Computed values

Compound & Symmetry & Case & Functional & Volume per atom [Å³ per atom] & experiment \\
\hline
Hf$_{3}$MoN$_{3}$ & R3m & - & PET-MAD-S 1.6 (machine-learned potential) & 12.6 & - \\
Zn$_{3}$SeTe$_{2}$ & Cc & - & PET-MAD-S 1.6 (machine-learned potential) & 26.5 & - \\
CH$_{6}$F$_{6}$N$_{3}$As & R-3m & - & r2SCAN+D4 & 9.5 & - \\
ZnS & P6$_{3}$mc & - & PET-MAD-S 1.6+D3(BJ) (machine-learned potential) & 19.3 & volume = 19.78 Å³/atom (16-layer polytype, diffraction) \\
LaIrGe2 & Cmcm & - & rev-vdW-DF2 & 21.4 & - \\
SmAg2Ge2 & I4/mmm & +1% biaxial strain in the (001) plane & MACE-MPA-0 (machine-learned potential) & 20.6 & - \\
ZrCo$_{3}$B$_{2}$ & P6/mmm & - & r2SCAN+rVV10 & 10.1 & volume = 10.39 Å³/atom (diffraction) \\
CoNi$_{5}$Cu$_{10}$ & Cmmm & - & r²SCAN & 11.1 & - \\
PbMg$_{2}$ZnTe$_{4}$ & Pmm2 & - & MS1 & 35.4 & - \\
PbH$_{3}$Br & Cmc2$_{1}$ & at 5 GPa & LDA & 14.4 & - \\
Na$_{2}$AlH$_{5}$ & P4/mmm & +1.2% equibiaxial strain in (110) & HSE06 & 12.3 & - \\
VPtGa & Cmcm & uniaxial strain ε = -3% along [010] & MACE-MPA-0 (machine-learned potential) & 14.5 & - \\